Calculated properties

ZnHgTi2O6 [R3], +2.4% strain along [0001], no Poisson relaxation by HSE06 -> calculated electronic band gap 3.84 eV
AlNbO4 (aluminum niobate) [Pnc2] by HSE06 -> volume per atom 10.0 Å^3/atom
wolframite-type InVO4 [P2/c], +1.5% biaxial strain in the (001) plane by r²SCAN -> low-frequency dielectric constant 29.6
YCrF6 [R-3], -3% biaxial strain in the (0001) plane by r²SCAN -> volume per atom 15.8 Å^3/atom
VNi2 [Cmcm] by r²SCAN -> volume per atom 11.2 Å^3/atom [measured: VNi2 (Immm): volume 11.57 Å³/atom (diffraction)]
PdNi2Sn4 [R-3m], P = 4 GPa by HSE06 -> volume per atom 18.3 Å^3/atom
Sc4Al3InO12 [P-1] by DD-PBE0 -> calculated electronic band gap 7.04 eV
TaAu3Zn2 [P4/mmm] by LDA (remark: doubtful: it includes the strain energy of another functional's geometry) -> E_f -0.19 eV per atom
PtIr [Pmmn] by BEEF-vdW -> density of states within about 0.2 eV of the Fermi energy 1.240 states/eV per atom, average electron speed at the Fermi level 3.662 10⁵ m/s, Drude plasma energy ħω_p averaged over directions 6.528 eV, ρ0λ averaged over transport directions 5.734 10⁻¹⁶ Ω m²
In4GaAl3Sb8 [I-4m2] by HSE06 -> CBM effective mass 0.06 m_0
HfPd2Te6 [R-3] by BEEF-vdW -> density of states within about 0.4 eV of the Fermi energy 0.589 states/eV per atom
Hg2Cd2Se3Te [Pm], -1.5% equibiaxial strain in (100) by r²SCAN -> E_strained − E_unstrained 3.394 meV/atom, direction-averaged in-plane stress σip (positive for tension) -1.186 GPa
AgGa3P2Se2 [P-4m2] by GGA-PBEsol -> CBM effective mass 0.07 m_0
W4SeTe7 [Cm], +1.6% strain along [001], no Poisson relaxation by DD-RSH-CAM -> calculated electronic band gap 1.07 eV
VCu4 [C2/m] by r²SCAN (remark: not the ground state) -> E_f 0.09 eV per atom
CoPd8 [I4/mmm] by PET-OMat-S (machine-learned potential) -> volume per atom 14.9 Å^3/atom
Li2BaSnTe2Se2 [Fmm2] by r²SCAN -> volume per atom 30.5 Å^3/atom
SrIrSi [P4/nmm] by MACE-MPA-0 (machine-learned potential) (remark: doubtful: it relaxed to a cell whose proportions differ from the given one's by over 8%) -> volume per atom 23.4 Å^3/atom
AgSbS [Pmn21] by LDA -> E_f -0.10 eV per atom
Ba3MgO [Pm-3m], -2% equibiaxial strain in (001) by HSE06 -> volume per atom 35.1 Å^3/atom
FePt2Hg [P4/mmm] by optB88-vdW -> magnetic moment 0.89 μB per atom
TaN2F4 [P-1], under uniaxial strain of +3% in the [001] direction by rVV10 -> density of states within about 0.2 eV of the Fermi energy 0.684 states/eV per atom, E_strained − E_unstrained 0.594 meV/atom, applied uniaxial stress (σ > 0 for tension) 0.249 GPa
Ru2AlSi [Fm-3m], under uniaxial strain of +1% in the [110] direction by HSE06 -> volume per atom 12.5 Å^3/atom
V2Ru3Zn [P4/mmm] by GGA-PBEsol (remark: without LO-TO splitting) -> maximum zone-center phonon frequency (no LO-TO splitting) 304 1/cm
Cu3Ni [Fm-3m] by OFR2 -> volume per atom 11.1 Å^3/atom
rock-salt InN [Fm-3m] by r²SCAN -> bulk modulus B0 186 GPa [measured: bulk modulus 163 GPa (rock-salt, high-pressure phase, zero-pressure value, energy-dispersive XRD)]
NiTi [P21/m] by r²SCAN (remark: without LO-TO splitting) -> maximum zone-center phonon frequency (no LO-TO splitting) 257 1/cm
ZrWPtS6 [P3m1] by r2SCAN+rVV10 -> volumetric mass density 6.153 g/cm³, mean NN distance 2.455 Å, unit-cell parameter a 3.492 Å, lattice constant c 16.93 Å, ⟨d⟩ from the W site to its 6 NNs 2.460 Å
Ga3B2P3Sb2 [R3m], +1% equibiaxial strain in (0001), other strain components zero by GGA-PBEsol (remark: without LO-TO splitting) -> maximum zone-center phonon frequency (no LO-TO splitting) 671 1/cm
LaTiC [Pmmn], using the LaScC cell parameters by HSE12s -> density of states within about 0.2 eV of the Fermi energy 0.901 states/eV per atom
Rb4TlF5 [I4] by PET-MAD-S 1.6 (machine-learned potential) -> volume per atom 22.1 Å^3/atom
Ba4Zn2Sb3P [Cm] by GGA-PBEsol -> volume per atom 32.8 Å^3/atom